{"compound": "SnSi2O6", "space_group": "C2", "method": "HSE06", "computed direct band gap [eV]": 5.432}
{"compound": "Nb2LiNaO6", "space_group": "R3", "system": "+3% uniaxial strain along [0001]", "method": "PBE", "computed direct band gap [eV]": 3.338}
{"compound": "MoWO6", "system": "two-dimensional structure", "method": "PBEsol", "computed direct band gap [eV]": 2.119}
{"compound": "Si2GeO6", "space_group": "C2", "system": "+3% biaxial strain in the (001) plane, other dimensions held", "method": "HSE06@PBE", "computed direct band gap [eV]": 6.537}
{"compound": "SiO2", "space_group": "P6322", "system": "+0.75% biaxial strain in the (11-20) plane", "method": "HSE06@PBE", "computed direct band gap [eV]": 7.262, "experimental value": "unstrained SiO2 (P42/mnm): optical gap 8.75 eV (single crystal, 290 K, optical absorption threshold)"}
{"compound": "YNbO4", "space_group": "P-4m2", "method": "PBE0@PBE", "computed direct band gap [eV]": 4.800, "experimental value": "YNbO4 (C2/c): band gap 4.1 eV (powder, absorption edge and luminescence excitation)"}
{"compound": "AgLiF2", "space_group": "Cm", "system": "-2.4% uniaxial strain along [100]", "method": "PBEsol", "computed direct band gap [eV]": 1.068}
{"compound": "LiCl", "space_group": "P63mc", "method": "GW (G0W0 from PBEsol)", "computed direct band gap [eV]": 8.619, "experimental value": "LiCl (Fm-3m): band gap 9.4 eV"}
{"compound": "LaLuAl2O6", "space_group": "P-3m1", "system": "+0.75% biaxial strain in the (11-20) plane", "method": "r2SCAN", "computed direct band gap [eV]": 4.338}
{"compound": "InAgPBr", "space_group": "I212121", "method": "LDA", "computed direct band gap [eV]": 0.532}
{"compound": "Ga3PAs2", "space_group": "P3m1", "method": "r2SCAN+D3(BJ)", "computed direct band gap [eV]": 1.033}
{"compound": "ZnCdTe2", "space_group": "P3m1", "system": "+1% biaxial strain in the (0001) plane", "method": "PBE", "computed direct band gap [eV]": 0.608}
{"compound": "GaAl3O6", "space_group": "Cm", "method": "r2SCAN", "computed direct band gap [eV]": 5.020, "experimental value": "GaAl3O6 (alloy, R-3c): band gap 7.88 eV (film, XPS energy-loss onset)"}
{"compound": "rock-salt YN", "method": "r2SCAN", "computed direct band gap [eV]": 0.994, "experimental value": "smallest direct gap 1.45 eV (powder, optical absorption edge)"}
{"compound": "SnZrS2Se2", "space_group": "P-3m1", "method": "rev-vdW-DF2", "computed direct band gap [eV]": 0.776}
{"compound": "ScInN2", "space_group": "P3m1", "system": "-2% biaxial strain in the (0001) plane", "method": "GW (G0W0 from PBE)", "computed direct band gap [eV]": 2.173}